DFT results

- InTe (P6_3/mmc), uniaxially strained by +0.8% along [11-20]: CHGNet 0.3.0+D3(BJ) (machine-learned potential) V/N 35.0 Å3/atom; vs lab value: unstrained InTe (Fm-3m): volume 29.22 Å³/atom (diffraction)
- LiMg14BiO16 (P4/mmm), -1% biaxial strain in the (001) plane: PET-OMat-S (machine-learned potential) V/N 10.1 Å3/atom
- Sn2Ge2Se5S3, free-standing 2D crystal, ε_biax = +1.2% in plane: GLLB-SC orientationally averaged effective hole mass (harmonic average) 0.396 m0
- W3MoTe8 (Pm), at a pressure of 1 GPa: PBE+D3(BJ) unit cell dimension a 6.267 angstrom, cell parameter along the b axis 3.478 angstrom, cell length c 13.27 angstrom, theoretical density 9.577 g/cm3, average nearest-neighbor distance 2.736 angstrom, distance from tellurium to the closest atom in its first coordination shell 2.699 angstrom
- NiSiAs (F-43m): LDA ΔEf -0.20 eV per atom
- PbS (Fm-3m), in the unit cell of BaS: PBE me* 0.20 m0; vs lab value: unstrained PbS (halite, Fm-3m): electron mass 0.16 m_e
- delta′-NbN (P6_3/mmc), uniaxially strained by +1.6% along [1-100]: r2SCAN near-Fermi-level density of states (DOS, window half-width ≈ 0.2 eV) 0.288 states/eV per atom, average vF 4.295 10⁵ m/s, total energy per atom referenced to zero strain 2.290 meV per atom, stress along the uniaxial loading direction (positive for tension) 4.869 GPa
- Pb2NbTiO6 (P4/mmm), ε_biax = +1.2% in the (110) plane: LDA V/N 12.5 Å3/atom
- spinel CdAl2Se4: HSE06@PBE computed band gap 2.13 eV; vs lab value: CdAl2Se4 (I-4): band gap 3.08 eV (13 K, optical energy gap)
- IrCu (Cmmm): PET-OMat-S (machine-learned potential) lowest ω_opt(Γ) (< 0 if imaginary) -68.67 1/cm
- PbGe3Se4 (Pm): GW (G0W0@PBEsol) computed band gap 0.85 eV
- willemite-II Si3N4 (I-43d), at a pressure of 16 GPa: GFN1-xTB (tight binding) lowest ω_opt(Γ) (< 0 if imaginary) 226.1 1/cm
- SrAl2Si2 (P-3m1): PET-OMat-S (machine-learned potential) V/N 22.9 Å3/atom
- ZrTiSi2 (P2_1/m): PET-OMat-S (machine-learned potential) (remark: without LO-TO splitting) maximum zone-center phonon frequency (no LO-TO splitting) 409 1/cm
- rock-salt InN (Fm-3m), at 10 GPa: PBE V/N 12.3 Å3/atom; vs lab value: InN (P63mc) at ambient pressure: volume 15.39 Å³/atom (diffraction)
- BeCdZnTe3 (P3m1): PBE computed band gap 1.06 eV